DFT (PBE) gives an indium dopant on a germanium site (site 1 of 3) in monoclinic Ge$_{4}$SeS$_{3}$ (space group Cm) (1 in 16) a calculated E$_{LUMO}$ − E$_{HOMO}$ of 0.000 eV.

DFT (r2SCAN) predicts that a (110)-oriented surface of orthorhombic GeSi$_{3}$ (space group Cmcm) (6.3 Å film, hydrogen-capped) has an EA of 3.4 eV.

HSEsol gives a (110)-oriented surface of tetragonal ScInN$_{2}$ (space group P4/mmm) (9.1 Å film) a calculated minimum direct band gap of 1.552 eV.

rev-vdW-DF2 predicts that a neutral Sc vacancy (site 1 of 4) in Sc8InGaAl2N12 (space group P-1) (24-atom cell, from the pure elements) (remark: doubtful: it includes the strain energy of another functional's geometry) has a defect formation energy of 9.2 eV.

DFT (LDA) gives cubic Ca$_{6}$SnPbO$_{2}$ (space group Fm-3m) an enthalpy of formation of -1.9 eV/atom.

PET-MAD-S 1.6 (machine-learned potential) predicts that monoclinic Mg$_{2}$AlIn (space group P2/m) has an isotropic shear modulus μ (Hill approximation) of 25.11 GPa, an E$_{Hill}$ of 64.62 GPa, a mixing enthalpy with respect to R-3m MgAl and R-3m MgIn of 19.80 meV atom⁻¹, a ν$_{H}$ of 0.287, a v$_{L}$ (polycrystal) of 4.707 km/s and a transverse elastic wave velocity in the polycrystal of 2.574 km/s.

DFT (PBE) gives a (11-20)-oriented surface of rhombohedral Al$_{2}$PAs (space group R3m) (9.9 Å film) an ionisation energy of 5.5 eV.

PET-MAD-S 1.6 (machine-learned potential) predicts that a (11-20)-oriented surface of Cr$_{2}$GaC MAX phase (7.1 Å film) has a surface energy γ of 2.6 J/m².

DFT (r2SCAN) predicts that an antimony dopant on a tin site (9-fold site) in tetragonal NaSn$_{5}$ (space group P-42$_{1}$m) (1 in 20) (remark: doubtful) has a substitutional energy of -0.1 eV.

When bulk GaSb (zincblende, F-43m) is measured, the band gap is 0.81 eV (4 K). PBE0@PBE predicts that a (110)-oriented surface of zinc blende GaSb (space group F-43m) (12.8 Å film) has a calculated minimum direct band gap of 2.064 eV.

PET-OMAD-S+D3(BJ) (machine-learned potential) gives monoclinic NaBiCl$_{4}$ (space group C2/m) an enthalpy of formation of -1.4 eV/atom.

When CuO (C2/c) is measured, the work function is 5.34 eV (photoemission). DFT (PBE) gives a (101)-oriented surface of tetragonal CuO (space group P4$_{2}$/mmc) (5.1 Å film) an E$_{vac}$ − E$_{F}$ of 5.6 eV.

Experiment gives ZrO2 (amorphous) a mean surface energy of 0.7 J/m² (surface enthalpy, derived from experimental data). revPBE gives a (110)-oriented surface of anatase-type ZrO$_{2}$ (space group I4$_{1}$/amd) (5.7 Å film) (remark: doubtful: it includes the strain energy of another functional's geometry) a surface energy γ of 1.3 J/m².

DFT (PBEsol) gives a (001)-oriented surface of pyrite-type OsSe$_{2}$ (5.9 Å film) an EA of 4.6 eV.

PET-OMat-S (machine-learned potential) predicts that Mo substituting for Os in orthorhombic OsB2 (space group Pmmn) (1 in 8) has a substitutional energy of -0.7 eV.

DFT (PBEsol) predicts that a (110) surface slab of W (about 13 Å thick) has an E$_{vac}$ − E$_{F}$ of 4.9 eV.

DFT (PBEsol) predicts that a sulfur dopant on a phosphorus site in tetragonal BaIr$_{2}$P$_{2}$ (space group I4/mmm) (1 in 10) has a near-Fermi-level density of states (DOS, window half-width ≈ 0.4 eV) of 0.463 states/eV per atom.

PBE+D3(BJ) gives monoclinic BiScTe$_{3}$ (space group Cm) a K$_{0}$ of 37 GPa.

Experimentally, Ni (Fm-3m) has a mean surface energy of 2.28 J/m². DFT (PBEsol) gives a (111)-oriented surface of face-centered cubic Ni (5.9 Å film) (remark: doubtful: it includes the strain energy of another functional's geometry) a surface energy γ of 2.3 J/m².

DFT (PBE) gives a copper dopant on a cobalt site (next to 1 Co, 3 Mn and 4 Si) in rhombohedral Mn$_{3}$Co$_{3}$Si$_{2}$ (space group R-3m) (16.7% Cu) an a of 3.986 angstrom, a lattice constant c of 20.01 angstrom, an avg. dopant–NN distance (8 neighbors) of 2.464 angstrom and a relative change in mean atomic volume of 1.806 %.

rev-vdW-DF2 predicts that a neutral Ni-on-Al antisite in NiAl (space group R-3m) (under +1.6% of biaxial strain in the (0001) plane ({111} on the underlying cubic axes), 32-atom cell) has a near-Fermi-level density of states (DOS, window half-width ≈ 0.4 eV) of 0.565 states/eV per atom.

DFT (r2SCAN) predicts that a (100)-oriented surface of orthorhombic SnSiGe$_{2}$ (space group Pmn2$_{1}$) (8.2 Å film, hydrogen-capped) has an EA of 3.3 eV.

DFT (PBEsol) gives Mg2Zn2SeTe3 (space group Pm) a hole eff. mass (directional harmonic avg.) of 0.280 m_0, an isotropic shear modulus μ (Hill approximation) of 16.63 GPa, an E$_{Hill}$ of 44.28 GPa and a highest Γ-point phonon frequency of the simulation cell of 294.3 cm-1.

DFT (LDA) predicts that orthorhombic TiOBr (space group Pmmn) has a near-Fermi-level density of states (DOS, window half-width ≈ 0.2 eV) of 0.487 states/eV per atom.